DFT results

[LAK] MgLi4P2 in Pmm2, no. 25: formation energy per atom = -0.76 eV/atom
[r2SCAN] Ti3Hf3Sb2As in P-62m, no. 189: formation energy per atom = -0.71 eV/atom
[HSE06+D3] lutetium oxybromide in P4/nmm, no. 129: formation energy per atom = -3.08 eV/atom
[r2SCAN] Pt4RhCe2Si3 in P4/nmm, no. 129: formation energy per atom = -1.12 eV/atom
[r2SCAN] PbSnO3 in P-31c: formation energy per atom = -1.62 eV/atom
[r2SCAN+rVV10] HgCsI3 in Pnma, no. 62: formation energy per atom = -0.93 eV/atom
[r2SCAN] sodium yttrium fluoride in P1, no. 1: formation energy per atom = -4.01 eV/atom [lab value: NaYF4 (alloy, P-6): formation enthalpy = -2311 kJ/mol (298 K, oxide melt solution calorimetry)]
[r2SCAN+rVV10] CdLiPS4 in I-4, no. 82: formation energy per atom = -0.74 eV/atom
[r2SCAN] PaMnSi2 in Pnma: formation energy per atom = -0.54 eV/atom
[r2SCAN+D4] P2O2F4 in P2_1, no. 4: formation energy per atom = -2.42 eV/atom
[r2SCAN] cadmium tetraphosphide in P2_1/c, no. 14: formation energy per atom = -0.14 eV/atom
[r2SCAN] rock-salt LuBi in Fm-3m: formation energy per atom = -0.91 eV/atom
[PBE] lithium hexafluoromolybdate(IV) in P4_2/mnm, no. 136: formation energy per atom = -2.69 eV/atom
[r2SCAN] Tl3ScY2 in P-3m1, no. 164: formation energy per atom = -0.41 eV/atom
[r2SCAN+U] TcCrNaO4 in Cm, no. 8: formation energy per atom = -2.03 eV/atom
[r2SCAN] Ag3KO2 in Cmme, no. 67: formation energy per atom = -0.49 eV/atom